{"formula": "LaCu4Al2", "sg": "#62", "xc": "r2SCAN meta-GGA", "formation energy [eV per atom]": -0.33}
{"formula": "ordered Zr0.125Ti0.875V2O7", "sg": "#148", "xc": "r2SCAN meta-GGA", "magnetic moment [μB per atom]": 0.00}
{"formula": "TiV2Mo", "sg": "#71", "case": "(110) facet", "xc": "r2SCAN+rVV10", "work function [eV]": 4.31}
{"formula": "ThNi2Si2", "sg": "I4/mmm", "xc": "DFT (PBEsol)", "density [g/cm³]": 8.70, "energy above competing phases [meV/atom]": 20, "states at Fermi level [per eV per atom]": 0.53, "experiment": "density 8.49 g/cm³ (ThCr2Si2 type, X-ray density, X-ray diffraction)"}
{"formula": "Ga26AlN27", "sg": "#225", "xc": "r2SCANh", "density [g/cm³]": 7.38, "energy above competing phases [meV/atom]": 469}
{"formula": "LuY15Mo16O48", "sg": "#8", "case": "(010) facet", "xc": "r2SCAN+U", "remark": "may be polar", "surface energy [J/m²]": 1.88}
{"formula": "SmTiGe", "sg": "P4/nmm", "xc": "r2SCAN meta-GGA", "shear modulus [GPa]": 54, "Young's modulus [GPa]": 134}
{"formula": "tungsten(V) oxide (W2O5)", "sg": "#65", "xc": "r2SCAN meta-GGA", "magnetic moment [μB per atom]": 0.00}
{"formula": "Sc3Ag4Al4", "sg": "Immm", "case": "(101) surface", "xc": "r2SCAN meta-GGA", "surface energy [J/m²]": 1.33}
{"formula": "InAlBiAs", "sg": "#24", "xc": "RPBE", "adsorption energy of N by RPBE [eV]": 0.90}
{"formula": "Y2Pt4Ga3", "sg": "#64", "case": "(131) facet", "xc": "r2SCAN meta-GGA", "work function [eV]": 4.32}
{"formula": "tin monotelluride (SnTe)", "sg": "#62", "xc": "evGW0 from r2SCAN", "least direct gap by evGW0 [eV]": 1.04, "experiment": "SnTe (rock salt, Fm-3m): band gap 0.18 eV"}
{"formula": "ThFe2Al", "sg": "#51", "xc": "r2SCAN meta-GGA", "volume [Å³ per atom]": 18.2}
{"formula": "Si2BP", "sg": "I-42d", "xc": "derived from HSE06, and from the study of doping limits (r2SCAN, against HSE06's band edges)", "span between the two doping limits [eV]": 1.69}
{"formula": "NaYTe4", "sg": "#125", "xc": "r2SCANh", "theoretical least direct gap [eV]": 1.83, "density [g/cm³]": 5.52, "energy above competing phases [meV/atom]": 33}
{"formula": "CuAs2O6", "sg": "#12", "xc": "r2SCAN+U", "largest atomic moment [μB]": 0.78, "magnetisation [T]": 0.00, "lead of parallel spins over the best other order [meV per magnetic atom]": -7}
{"formula": "ScGaO3", "sg": "P63cm", "xc": "HSE06 hybrid DFT", "theoretical least direct gap [eV]": 5.07, "theoretical band gap with spin-orbit coupling [eV]": 4.95}
{"formula": "Cu2Ge3O8", "sg": "#12", "xc": "a search for hops corrected in HSE06 (with a learned potential, which alone relaxed some or all structures)", "remark": "here with no correction for the supercell's size", "migration barrier for O by vacancies in all three directions, by HSE06 [eV]": 1.72}
{"formula": "ordered Ga0.75Al0.25P", "sg": "#121", "case": "carriers: electrons", "xc": "PBEsol, with HSE06's band energies", "electron mobility from full matrix elements, along the best axis [cm²/(V s)]": 300, "electron mobility in the basal plane, where the crystal is tetragonal, trigonal or hexagonal [cm²/(V s)]": 250, "electron mobility along c, where the crystal is tetragonal, trigonal or hexagonal [cm²/(V s)]": 300, "weighted electron mobility, the mobility times the density-of-states mass to the power 3/2 [cm²/(V s)]": 400, "momentum relaxation time of electrons [fs]": 61, "size of the Seebeck coefficient with 10¹⁸ electrons per cm³, by that model [μV/K]": 470}
{"formula": "Cs2Li2As", "sg": "#166", "xc": "r2SCAN+rVV10", "volume [Å³ per atom]": 39.1}
{"formula": "Fe3Co3Si2", "sg": "#160", "case": "(11-20) facet", "xc": "r2SCAN meta-GGA", "work function [eV]": 4.79}
{"formula": "Bi2SeS2", "sg": "#166", "xc": "DD-r2SCANH with spin-orbit coupling", "theoretical band gap [eV]": 0.66}
{"formula": "4H-barium manganese trioxide", "case": "(10-10) facet", "xc": "r2SCAN+U", "surface energy [J/m²]": 0.97}
{"formula": "FeRh6In3", "sg": "P21/m", "xc": "r2SCAN meta-GGA", "density [g/cm³]": 10.95, "energy above competing phases [meV/atom]": 73, "cohesive energy [eV/atom]": 4.74, "states at Fermi level [per eV per atom]": 0.40}
{"formula": "Sc16Ge7SbSe32", "sg": "#215", "case": "(110) facet", "xc": "r2SCAN meta-GGA", "remark": "perhaps lowered by a distortion", "surface energy [J/m²]": 0.51}
{"formula": "dititanium nitride (Ti2N)", "sg": "#63", "xc": "r2SCAN meta-GGA", "volume [Å³ per atom]": 12.7, "experiment": "Ti2N (I41/amd): volume 12.58 Å³/atom (diffraction)"}
{"formula": "Sc2Co12P7", "sg": "P-6", "xc": "r2SCAN meta-GGA", "density [g/cm³]": 7.08, "energy above competing phases [meV/atom]": 1, "cohesive energy [eV/atom]": 4.95, "states at Fermi level [per eV per atom]": 0.35}
{"formula": "cubic strontium titanium oxide", "sg": "#221", "xc": "HSE06 (on a learned potential's structures, which DFT didn't relax again where its forces were small, with any size correction from that potential's own relaxations, and in HSE06's lattice)", "migration barrier for interstitial Cu along the easiest path, by HSE06 [eV]": 1.268}
{"formula": "CoNi2", "sg": "#71", "case": "(110) facet", "xc": "RPBE", "remark": "on (110), next to Co and Ni", "energy of NH3's fragments side by side in RPBE [eV]": -0.25}
{"formula": "TlZnF3", "sg": "Pm-3m", "xc": "r2SCAN meta-GGA", "shear modulus [GPa]": 35, "Young's modulus [GPa]": 92}
{"formula": "CaY2Te4", "sg": "#12", "xc": "HSE06 hybrid DFT", "theoretical least direct gap [eV]": 1.86, "theoretical band gap with spin-orbit coupling [eV]": 1.22}
{"formula": "Nd8BiCr7O24", "sg": "#2", "case": "(02-3) facet", "xc": "r2SCAN+U", "remark": "4f levels left out", "ionization energy [eV]": 4.85}